{"formula": "AsOF", "sg": "P2_1/c, no. 14", "xc": "SevenNet-0+D3(BJ) (machine-learned potential)", "ΔEf [eV atom⁻¹]": -1.6}
{"formula": "L1₁-ordered PtCu", "case": "+1.6% biaxial (10-10) strain at constant perpendicular cell length", "xc": "r²SCAN+rVV10", "average DOS within approximately ±0.2 eV of the Fermi level [states/eV per atom]": 0.403, "Fermi-surface average of vF [10⁵ m/s]": 7.822}
{"formula": "Mn4TaNbO9", "sg": "P3c1, no. 158", "xc": "PBEsol", "ΔEf [eV atom⁻¹]": -2.0}
{"formula": "Mn2As2O7 (manganese pyroarsenate)", "sg": "C2/m, no. 12", "case": "spin-paired calculation", "xc": "r²SCAN", "volume per atom [A^3/atom]": 13, "observed": "Mn2As2O7 (C2/m): volume = 12.57 Å³/atom (295 K, diffraction)"}
{"formula": "Cr4PtPd2Ni3", "sg": "P4mm, no. 99", "xc": "BLYP", "remark": "not the ground state", "average DOS within approximately ±0.2 eV of the Fermi level [states/eV per atom]": 1.163, "spin polarization near the Fermi level [%]": 4.27}
{"formula": "CsMnFeCl6", "sg": "P-31m, no. 162", "xc": "PBEsol", "computed band-gap energy [eV]": 0.0}
{"formula": "AgFeIr2", "sg": "Fm-3m, no. 225", "xc": "SOGGA", "ΔEf [eV atom⁻¹]": 0.5}
{"formula": "NbW4S9Te", "sg": "R3m", "xc": "r²SCAN+D3(BJ)", "ΔEf [eV atom⁻¹]": -0.9}
{"formula": "Ag2Cu7", "sg": "P-31m", "xc": "SevenNet-l3i5 (machine-learned potential)", "K0 [GPa]": 133}
{"formula": "BaCa2GaO4F", "sg": "I4/mcm, no. 140", "case": "using the BaSr2GaO4F cell parameters", "xc": "DD-PBE0", "computed minimum direct band gap [eV]": 6.198}
{"formula": "YNi4Cd", "sg": "F-43m, no. 216", "case": "under biaxial strain of +0.5% in the (001) plane", "xc": "PET-OMat-S (machine-learned potential)", "E_strain [meV/atom]": 0.447, "average in-plane stress (tensile positive) [GPa]": 0.980}
{"formula": "YAgAl", "sg": "Imm2, no. 44", "xc": "HSE06", "volume per atom [A^3/atom]": 22}